Calculated properties

Task: estimate the DFT-PBEsol result for SnSiGe2 (P3m1) (P3m1 order with 33% unlike pairs).
Answer: E_form 0.1 eV per atom

Q: What does DFT (LDA) give for tetragonal Al2InScAs4 (I4/mmm, No. 139) (remark: doubtful: it includes the strain energy of another functional's geometry)?
A: The E_form is -0.4 eV per atom.

Task: estimate the PBE+U result for tetragonal EuTiO3 (europium titanium oxide) (I4/mcm, No. 140).
Answer: E_form -3.5 eV per atom

Task: estimate the DFT (LDA) result for monoclinic Al6NbTa (C2/m, No. 12).
Answer: E_form -0.4 eV per atom

Q: What does PET-MAD-S 1.6 (machine-learned potential) give for hexagonal Al3Sc5N8 (P-6m2, No. 187) (P-6m2 ordering, 25% unlike pairs)?
A: The E_form is -1.8 eV per atom.

Q: What does optB88-vdW give for tetragonal Zr3HfN4 (P4/mmm, No. 123) (remark: doubtful: it includes the strain energy of another functional's geometry)?
A: The E_form is -2.0 eV per atom.

Task: estimate the DFT-PBEsol result for tetragonal TiHfPbSrO6 (I-4, No. 82) (remark: doubtful: it includes the strain energy of another functional's geometry).
Answer: E_form -3.1 eV per atom

Q: What does DFT (LDA) give for TlI (Fm-3m)?
A: The E_form is -0.8 eV per atom.
Experiment gives TlI (rhomb, Cmcm) a formation enthalpy of -123.7 kJ/mol (298 K).

Task: estimate the DFT (LDA) result for B3NPAs (P3m1).
Answer: E_form -0.2 eV per atom

Task: estimate the DFT-PBE result for rhombohedral HfSiC2 (R3m, No. 160) (remark: doubtful: it includes the strain energy of another functional's geometry).
Answer: E_form 0.0 eV per atom

Task: estimate the PBE+D3(BJ) result for trigonal GaInSe2 (P-3m1, No. 164).
Answer: E_form -0.5 eV per atom

Task: estimate the PET-OMat-S (machine-learned potential) result for SrMg2Al2 (Cm).
Answer: E_form -0.1 eV per atom

Task: estimate the DFT (LDA) result for cubic CsPbI3 (caesium lead iodide) (Pm-3m, No. 221).
Answer: E_form -1.3 eV per atom
Measurements on CsPbI3 (Pnma) find a formation enthalpy of -538.9 kJ/mol (solution calorimetry in DMSO).

Task: estimate the PET-MAD-S 1.6+D3(BJ) (machine-learned potential) result for CaMgF4 (Cmc21).
Answer: E_form -4.0 eV per atom

Q: What does DFT (LDA) give for orthorhombic SnPbSTe (Pmm2, No. 25) (remark: doubtful: it includes the strain energy of another functional's geometry)?
A: The E_form is -0.3 eV per atom.

Task: estimate the DFT-PBEsol result for monoclinic Sn2SO5 (C2/m, No. 12).
Answer: E_form -1.4 eV per atom